{"compound": "SnRu6Hf", "space_group": "P4/mmm", "method": "LDA", "density of states within about 0.2 eV of the Fermi level [states/eV per atom]": 1.355}
{"compound": "CuVF6", "space_group": "R-3", "method": "LDA", "remark": "doubtful", "mean electron effective mass [electron masses]": 1.39}
{"compound": "InAlZnS2Te2", "space_group": "C2", "method": "r2SCAN", "volume [Å³ per atom]": 27.7}
{"compound": "tantalum disilicide", "space_group": "Cmcm", "method": "PBEsol", "elastic Debye temperature [K]": 379.3, "experiment": "TaSi2 (P6422): Debye temperature = 552 K (from elastic constants by resonant ultrasound spectroscopy)"}
{"compound": "CuLi3Ir8Ge4", "space_group": "I4/mmm", "method": "PBEsol", "remark": "without LO-TO splitting", "highest zone-center phonon frequency [cm⁻¹]": 488}
{"compound": "Cu2SrGeTe4", "space_group": "I-42m", "method": "LDA (VWN)", "theoretical band gap [eV]": 0.00}
{"compound": "WScMg2O6", "space_group": "R3", "system": "R3 order with 75% unlike pairs", "method": "PET-OMat-S (machine-learned potential)", "volume [Å³ per atom]": 11.4}
{"compound": "Zn2Cd3SeTe4", "space_group": "Cm", "method": "GW (G₀W₀@r2SCAN)", "theoretical smallest direct gap [eV]": 1.813}